Computed values

## orthorhombic Cs<sub>10</sub>Cu<sub>9</sub>Br<sub>6</sub>Cl<sub>14</sub> (space group Cmm2)
r²SCAN results
D<sub>calc</sub>: 3.46 g/cm³
E<sub>hull</sub> (compound itself excluded from the hull): 29 meV atom⁻¹
cohesive energy: 3.15 eV per atom

## CeNi5As3 (space group Cmcm)
r²SCAN results
largest atomic magnetic moment: 0.92 Bohr magnetons
absolute DOS spin polarization at E<sub>F</sub>: 0.0 %

## rhombohedral RbOH (space group R3m)
r2SCAN+rVV10 results
net magnetic moment μ: 0.00 μ_B/atom

## hexagonal LaPd<sub>2</sub>In (space group P6<sub>3</sub>/mmc)
GGA-PBE results
cell volume per atom: 22.5 Å³/atom
expt.: volume = 21.84 Å³/atom (293 K, diffraction)

## orthorhombic CsNiPd<sub>4</sub>As<sub>3</sub> (space group Cmcm)
r²SCAN results
formation enthalpy: -0.41 eV per atom

## cubic KTl<sub>2</sub>AlF<sub>6</sub> (space group Fm-3m)
an optimally tuned hybrid (PBE-based) results
optimally tuned short-range exact-exchange fraction: 63.9 %
position variance ⟨r²⟩ − ⟨r⟩² of the tuning Wannier function: 1.92 Å²

## RbMo2Br4Cl3 (space group P2/c, No. 13)
r2SCAN+rVV10 results
net magnetic moment μ: 0.00 μ_B/atom

## Na2Cr2O7 (space group C2)
GGA-PBE results
net magnetic moment μ: 0.00 μ_B/atom